Calculated properties

| Compound | Space group | Case | Method | Result | experiment |
|---|---|---|---|---|---|
| Cs2AgAu | Cmcm | - | DFT (r2SCAN) | calculated bandgap 0.00 eV | - |
| Ba2OTe | P4/nmm | - | DFT-PBE | mean atomic volume 32.7 Å^3/atom | volume = 31.49 Å³/atom (200 K, diffraction) |
| Cr2BeB2 | #127 | - | DFT (r2SCAN) | heat of formation -0.36 eV per atom | - |
| BeMnCl4 | #82 | double counting: following, kelvin: 600 | PBEsol+DMFT at 600 K, paramagnetic | E_g (DMFT, paramagnetic) 6.1 eV; maximum single-axis long-lived local moment of the paramagnetic phase from DMFT 4.9 Bohr magnetons; max. local √⟨m_z²⟩ (DMFT) 4.88 Bohr magnetons | - |
| CeRu6B4 | #174 | - | DFT (r2SCAN) | heat of formation -0.22 eV per atom | - |
| LiSrP | #194 | - | hybrid DFT (HSE06) | calculated bandgap 2.06 eV | - |
| RbNaGeF6 | #216 | - | DD-r2SCANH with spin-orbit coupling | calculated bandgap 13.17 eV | - |
| ThPt5Ge | #166 | - | DFT (r2SCAN) | mean atomic volume 17.8 Å^3/atom | - |
| Cs5MnOS3 | #2 | - | DFT-PBE | calculated bandgap 0.55 eV | - |
| Th3Pt3Sb4 | #220 | - | DFT (r2SCAN) | heat of formation -1.27 eV per atom | - |
| CsCu2F7 | #65 | - | DFT (r2SCAN) | largest local moment 1.09 Bohr magnetons; magnetisation μ_0M 0.00 T; lowest energy among non-FM spin configurations, referenced to FM -305 meV per magnetic atom | - |
| Na2AuSb | #63 | - | hybrid DFT (HSE06) | heat of formation -0.51 eV per atom | - |